First-principles data

Compound, Space group, Case, Theory, Remark, Result, expt.
r-BN, -, "two-dimensional structure, 4-layer", PBE0@PBE, -, computed lowest direct band-gap energy E_dir 6.379 eV, "BN (hexagonal layered, P63/mmc): smallest direct gap = 6.36 eV (film, 300 K, photocurrent excitation spectroscopy)"
Ga3Al3P4As2, Pmm2, "neutral H interstitial, 24-atom cell", GGA-PBE, -, displacement d_max of the most displaced host atom 0.507 Å, -
Ti3CuAl2, #10, -, SevenNet-l3i5 (machine-learned potential), -, mean atomic volume 15.5 A^3/atom, -
HfTa2C3, #71, -, GGA-PBE, without LO-TO splitting, highest phonon wavenumber at q = 0 (without LO–TO splitting) 637 cm-1, -
C15 YIr2, -, -, DFT-LDA, -, density of states within about 0.4 eV of the Fermi energy 0.764 states/eV per atom, -
Au5CuSn6, C2/m, "(100) surface, 13.2 Å film", MACE-MPA-0 (machine-learned potential), -, E_surf 0.54 J m-2, -
Ga3AsSb2, #156, "Ge substitutional on As (GeAs), 1 in every 4 substituted", PET-OMat-S (machine-learned potential), -, substitution energy E_sub 0.61 eV, -
marcasite-type CrSb2, -, "Sn substitutional on Sb (SnSb), 1 in every 16 substituted", GGA-PBE, not the ground state, density of states within about 0.4 eV of the Fermi energy 0.480 states/eV per atom; spin polarisation of the electronic states near the Fermi level -7.43 %; net spin magnetization integrated over the cell 23.46 μB; maximum spin magnetic moment on a single atom 2.917 μB, -
α-SnSe, #62, "two-dimensional structure, 4-layer", DFT-LDA, -, ionization potential (IP) 4.60 eV, "SnSe (orthorhombic (GeS-type, Pnma)): ionisation energy = 4.92 eV ((100) face, XPS secondary cut-off)"
Zr2CN(11-20) slab, #166, d_slab = 6.5 Å, PET-OMAD-S (machine-learned potential), -, E_surf 3.12 J m-2, -
HfMnGe(10-10) slab, #189, d_slab = 11.3 Å, GGA-PBEsol, -, density of states within about 0.2 eV of the Fermi energy 0.867 states/eV per atom; spin polarisation of the electronic states near the Fermi level -32.07 %; maximum spin magnetic moment on a single atom 2.743 μB, -
antiperovskite Na3OCl, -, "S substitutional on Cl (SCl), 1 in every 8 substituted", PBE+D3, doubtful: it includes the strain energy of another functional's geometry, substitution energy E_sub 2.50 eV, -
Sr2ZnWO6(010) slab, #14, d_slab = 8.4 Å, GGA-PBEsol, -, EA 3.54 eV, -
SrSbSe3, R-3, -, rev-vdW-DF2, -, computed lowest direct band-gap energy E_dir 1.568 eV, -
TiAl, #47, "Ga substitutional on Al (GaAl) (next to 7 Al and 5 Ti), 1 in every 12 substituted", GGA-PBEsol, -, density of states within about 0.4 eV of the Fermi energy 0.978 states/eV per atom, -
ScTaRu2(110) slab, #225, d_slab = 6.7 Å, GGA-PBEsol, -, computed band gap E_g 0.00 eV, -
brookite TiO2, #61, -, DFT-LDA, -, computed band gap E_g 2.17 eV, band gap = 3.0 eV (brookite)
ordered W0.5Mo0.5N, #194, "neutral vacancy on the Mo sublattice (VMo), 32 atoms per supercell, pure elements as reference", GGA-PBEsol, -, formation energy -0.17 eV, -
MoVS4, #59, "two-dimensional structure, 2-layer", PBE+D3(BJ), -, density of states within about 0.2 eV of the Fermi energy 0.529 states/eV per atom, -
In2Ga4PSb4As, #6, -, SevenNet-l3i5 (machine-learned potential), -, E_f -0.18 eV/atom, -
Mg2SnGeN4, #7, -, GGA-PBEsol, -, unit cell dimension a 5.330 Å; b lattice parameter 5.713 Å; c 8.582 Å; theoretical density 4.791 g/cc; mean distance to the closest neighbouring atom 1.942 Å; β (conventional cell) 128.3 degrees, -
Ta2PdS6, #12, "neutral antisite Pd on the S sublattice (PdS) (site 3 of 3), 27 atoms per supercell, pure elements as reference", GGA-PBE, doubtful: it includes the strain energy of another functional's geometry, formation energy 1.57 eV, -
Zn2InAl3O8, #1, "neutral vacancy on the Al sublattice (VAl) (site 1 of 3), 28 atoms per supercell, pure elements as reference", BLYP+D3, doubtful: it includes the strain energy of another functional's geometry, formation energy 11.98 eV, -
Na4H3F, #221, -, GGA-PBEsol, -, bulk modulus B_0 30 GPa, -